Calculated properties

At the DFT-PBEsol level, orthorhombic Ag9Au17Bi (space group Imm2) shows a bulk modulus B_0 of 147 GPa.
According to DFT-r2SCAN, Ti2Ir3 (space group I4/mmm) has a V/N of 14.8 Å^3/atom.
According to DFT-r2SCAN, the (001) surface of SrLaMgSbO6 (space group P21) has a specific surface energy of 1.36 J/m^2.
According to DFT-r2SCAN, a (11-20) slab of rhombohedral YPt7O15F (space group R3) has a specific surface energy of 1.39 J/m^2.
According to DFT-r2SCAN, Mg(CN)2 (space group P-43m) has a magnetization M of 0.00 μ_B/atom.
At the DFT-HSE06 level, rhombohedral LaOF shows an enthalpy of formation of -4.01 eV per atom. Experimentally, LaOF (R-3m) has a formation enthalpy of -1211 kJ/mol (powder, 298 K, oxide melt drop solution calorimetry).
At the DFT-r2SCAN level, cubic NiAg27In4 (space group Pm-3m) shows a bulk modulus B_0 of 101 GPa.
According to derived from HSE06, and from the study of a defect (r2SCAN, against HSE06's band edges, with one trapped carrier's self-interaction removed), Be replacing B in orthorhombic NaB3CN2 (space group Cmcm) has an energy separation between the dopant's acceptor level and the closer band edge of 0.43 eV.
At the DFT-r2SCAN level, tetragonal Ca2ZnGaAsO3 (space group P4/nmm) shows a magnetization M of 0.00 μ_B/atom.
At the a learned potential, on a structure that the potential relaxed and DFT didn't level, tetragonal MgPd2Al2 (space group P4/mbm) shows a volume after relaxation with a machine-learning interatomic potential instead of DFT of 15.51 Å^3/atom, a MLIP formation energy (MLIP-relaxed structure, no DFT relaxation) of -0.757 eV per atom and an energy relative to competing phases from a machine-learning potential, on a geometry optimized with the potential but not with DFT of 33 meV/atom.
At the r2SCANh level, FeIn2GaO6 (space group R3) shows an enthalpy of formation of -1.86 eV per atom.
According to r2SCAN+rVV10, a neutral Se vacancy in tetragonal Ca4SnSe5 (space group I4/m) has a net moment change per monovacancy (ΔM_vac) of 0.00 μB.
According to DFT-r2SCAN, rhombohedral Ca6Zr7Tc(BO3)14 (space group R-3) has a shear elastic modulus of 46 GPa and an elastic modulus of 125 GPa.
According to DFT-r2SCAN, tetragonal PdCu5Au6 (space group P4/mmm) has a shear elastic modulus of 28 GPa and an elastic modulus of 79 GPa.
According to DFT-r2SCAN, rhombohedral ordered MnCoNiSn0.5Ge0.5 (space group R-3m) has a V/N of 12.7 Å^3/atom.
According to r2SCAN+rVV10, orthorhombic Al2CS (space group Pna21) has an enthalpy of formation of -0.73 eV per atom.
According to DFT-r2SCAN, rhombohedral Ti3VO6 (space group R-3) has a calculated density of 4.68 g cm⁻³, an atomization energy per atom of 6.65 eV per atom and an electronic DOS g(E_F) of 0.202 per eV per atom.
According to DFT-r2SCAN, MgZnHfO4 (space group P4122) has a bulk modulus B_0 of 156 GPa.
According to DFT-r2SCAN, cubic MgRuSb (space group F-43m) has an enthalpy of formation of -0.16 eV per atom.
At the RPBE level, a (201) slab of monoclinic Os2Ga5Si (space group C2/m) (slab: large) shows an E_ad of H using RPBE of -0.69 eV, an E_ad of S using RPBE of -1.13 eV and a ΔE_H* − ΔE_S* (RPBE) of 0.44 eV.
According to DFT-r2SCAN, hexagonal Ta5B2C4 (space group P-6m2) has a V/N of 10.5 Å^3/atom.
According to DFT-HSE06, triclinic AgBi2TaTe2O10 (space group P-1) has a computed smallest valence-to-conduction band separation at the same k-point of 3.25 eV, a computed electronic band gap E_g with SOC included of 3.00 eV, a calculated density of 6.89 g cm⁻³ and a formation energy ΔE_cp relative to the most competing phases of 112 meV/atom.
At the DFT-HSE06 level, monoclinic Sb3O4F7 (space group P21/m) shows a computed smallest valence-to-conduction band separation at the same k-point of 3.52 eV and a computed electronic band gap E_g with SOC included of 3.20 eV.
At the DFT-r2SCAN level, CdZnSeS (space group P3m1) shows a magnetization M of 0.00 μ_B/atom.
According to r2SCANh, Ba2CaCrO6 (space group Fm-3m) has an enthalpy of formation of -2.57 eV per atom.
According to the study of doping limits (r2SCAN, against HSE06's band edges), hexagonal NaBC (space group P-6m2) has an upper limit of the Fermi level under n-type doping, measured down from the CBM of 0.43 eV.
At the DFT-r2SCAN level, tetragonal Ti5N7 (space group P4/mmm) shows a shear elastic modulus of 111 GPa and an elastic modulus of 285 GPa.
At the DFT-r2SCAN level, orthorhombic Pt3PbSn5 (space group Imm2) shows a shear elastic modulus of 26 GPa and an elastic modulus of 71 GPa.
At the r2SCAN+rVV10 level, RbNaO (space group R-3m) shows a layer exfoliation energy of 10.7 meV/Å².
According to r2SCAN+rVV10, tetragonal ordered Sn0.25Ge0.5Si0.25 (space group I-42d) has a computed E_g of 0.65 eV.
At the DFT-r2SCAN level, a (10-1) slab of monoclinic Ca2MgSc2HfO8 (space group P21/c) shows a specific surface energy of 1.53 J/m^2.
At the DFT-HSE06 level, triclinic ordered Ge0.0625Si0.9375 (space group P1) shows a V/N of 20.3 Å^3/atom.